Q: What does MACE-MPA-0 (machine-learned potential) give for MgCd2CoO4 in Cm?
A: The volume is 14.5 Å³/atom.

Task: estimate the PBE+D3 result for SiO2 in P6222, #180 (+0.5% strain applied along the [0001] axis).
Answer: energy relative to the unstrained cell 0.107 meV/atom and uniaxial stress, positive in tension 0.499 GPa

Q: What does PET-OMat-S (machine-learned potential) give for GeSi4C4Sn in Imm2 (+3% biaxial strain in the (001) plane)?
A: The energy relative to the unstrained cell is 16.38 meV/atom and the mean in-plane stress, positive in tension is 6.530 GPa.

Q: What does r2SCAN give for Ta3SbO10 in P4mm (remark: doubtful: it includes the strain energy of another functional's geometry)?
A: The formation energy is -2.51 eV/atom.

In experiments on Al2S3 (α, P61), the band gap is 4.1 eV (300 K).
Task: estimate the PBE0@PBE result for Al2S3 in Cc, #9.
Answer: calculated band gap 4.68 eV

Q: What does PBEsol give for Ga3Nd in Pm-3m, #221 (-0.8% biaxial strain parallel to (001)) (remark: doubtful: differences from other cells or methods may come from unequal k-meshes, smearings or other settings)?
A: The largest spin moment on one atom is 3.167 μB.

Task: estimate the SevenNet-0 (machine-learned potential) result for SnCd2SiN4 in Pc, #7.
Answer: volume 14.2 Å³/atom

Task: estimate the PBEsol result for Mg2CdZnS4 in P4mm (remark: without LO-TO splitting).
Answer: highest zone-center phonon frequency 319 cm-1

Q: What does SevenNet-0 (machine-learned potential) give for tetragonal BaTiO3 in P4mm (+3% biaxial strain in the (100) plane)?
A: The energy relative to the unstrained cell is 11.73 meV/atom and the mean in-plane stress, positive in tension is 4.236 GPa.

Q: What does PBEsol give for Co2ThGe2 in P4/nmm, #129 (ferromagnetic order)?
A: The volume is 16.0 Å³/atom.

Q: What does r2SCAN give for IrLaGe in I41md, #109?
A: The formation energy is -0.96 eV/atom.

Q: What does r2SCAN give for D022 Pd3V in I4/mmm, #139?
A: The net magnetic moment is 0.31 μB/atom.

Q: What does r2SCAN+D3(BJ) give for GaSc2YN4 in I4/mmm, #139?
A: The elastic constant C13 is 138.9 GPa, the elastic constant C33 is 406.0 GPa, the elastic constant C44 is 139.1 GPa, the Poisson's ratio (Hill average) is 0.234, the longitudinal speed of sound in a polycrystal is 8.341 km/s and the transverse speed of sound in a polycrystal is 4.918 km/s.

Task: estimate the PET-MAD-S 1.6 (machine-learned potential) result for Zn3CdTe4 in P-43m.
Answer: volume 30.1 Å³/atom

Q: What does PBE give for Ga2Cd3Pt3 in Pmm2, #25 (+0.8% strain applied along the [001] axis)?
A: The density of states within about 0.2 eV of the Fermi level is 0.329 states/eV per atom, the energy relative to the unstrained cell is 0.156 meV/atom and the uniaxial stress, positive in tension is 0.411 GPa.

Q: What does PET-OMAD-S (machine-learned potential) give for fluorite MgF2 (-2% strain applied along the [110] axis)?
A: The energy relative to the unstrained cell is 0.512 meV/atom and the uniaxial stress, positive in tension is -0.877 GPa.

Q: What does PET-OMat-S (machine-learned potential) give for Pd2Ni4FeMn in P-4m2, #115?
A: The shear modulus (Hill average) is 76.23 GPa, the Young's modulus (Hill average) is 197.8 GPa, the elastic constant C11 is 219.2 GPa, the elastic constant C12 is 137.7 GPa, the elastic constant C13 is 129.3 GPa and the elastic constant C33 is 231.0 GPa.

In experiments on WC (P-6m2), the volume is 10.38 Å³/atom (diffraction).
Q: What does revPBE give for WC in P63/mmc, #194?
A: The volume is 10.7 Å³/atom.

Q: What does MACE-MPA-0 (machine-learned potential) give for SnSiO4 in P21, #4 (sheared by +1.8% between the [100] and [010] axes)?
A: The energy relative to the unstrained cell is 0.332 meV/atom and the shear stress is 0.374 GPa.

Task: estimate the MACE-MPA-0 (machine-learned potential) result for Sn3Hf2O10 in Cmmm, #65.
Answer: bulk modulus 183 GPa

Q: What does PBE give for Al4Cu2NiIr in Pmmm, #47?
A: The density of states within about 0.2 eV of the Fermi level is 0.336 states/eV per atom.

Q: What does PBE give for Hf5TaCN5 in P3m1 (at 8 GPa)?
A: The volume is 11.4 Å³/atom.

Q: What does PBEsol give for NbVO4 in Cmmm, #65?
A: The net magnetic moment is 0.30 μB/atom.

Q: What does rev-vdW-DF2 give for SnGe4STe4 in R3m, #160?
A: The mean electron effective mass is 0.27 m_e.

Task: estimate the PBE+D4 result for Ga2NP in P3m1 (-3% biaxial strain in the (0001) plane).
Answer: calculated band gap 0.00 eV

Task: estimate the HSE06@PBE result for GaTaO4 in P3121.
Answer: calculated smallest direct gap 6.534 eV

Task: estimate the WC result for LiSbS2 in C2/c, #15.
Answer: volume 19.8 Å³/atom

Q: What does PET-OMAD-S (machine-learned potential) give for ZnGa in P-6m2, #187 (remark: doubtful: it relaxed to a cell whose proportions differ from the given one's by over 8%; without LO-TO splitting)?
A: The highest zone-center phonon frequency is 163 cm-1.

Task: estimate the PET-OMat-S (machine-learned potential) result for Ga4NPAs2 in P-42m.
Answer: volume 19.6 Å³/atom

Q: What does PET-MAD-S 1.6 (machine-learned potential) give for Nb2HfN3 in C2/m (remark: without LO-TO splitting)?
A: The highest zone-center phonon frequency is 551 cm-1.

Q: What does PBEsol give for PbSi2Ge3 in I-4m2, #119?
A: The formation energy is 0.17 eV/atom.

Task: estimate the PBEsol result for NiCo2 in Cm, #8 (+1% strain applied along the [001] axis).
Answer: net magnetic moment 1.29 μB/atom